Simulation summary

Ga₆SeS₅ (Cm, monoclinic), +2% (100) biaxial strain by PBE+D3(BJ) => mean atomic volume 22.8 Å³ per atom
In₈N₇As (R3, rhombohedral) by PBEsol => mean atomic volume 15.5 Å³ per atom
KCu3O2 (R-3m), at 2.5 GPa by PET-OMAD-S (machine-learned potential) => mean atomic volume 15.7 Å³ per atom
Cd₂PtLi (Fm3̄m, cubic) by PBE => mean atomic volume 17.7 Å³ per atom
L12 scandium trialuminide (Pm3̄m, cubic), -0.75% (001) biaxial strain by PBE => mean atomic volume 17.1 Å³ per atom
α-cristobalite germanium(IV) oxide (P4₁2₁2, tetragonal) by LDA => mean atomic volume 12.9 Å³ per atom [expt.: GeO2 (P42/mnm): volume = 9.20 Å³/atom (diffraction)]
AlGa₂P₃ (P3m1, trigonal) by PBEsol+D3(BJ) => mean atomic volume 20.1 Å³ per atom
Hf3FeAl2C (Fd-3m) by PBE => mean atomic volume 15.4 Å³ per atom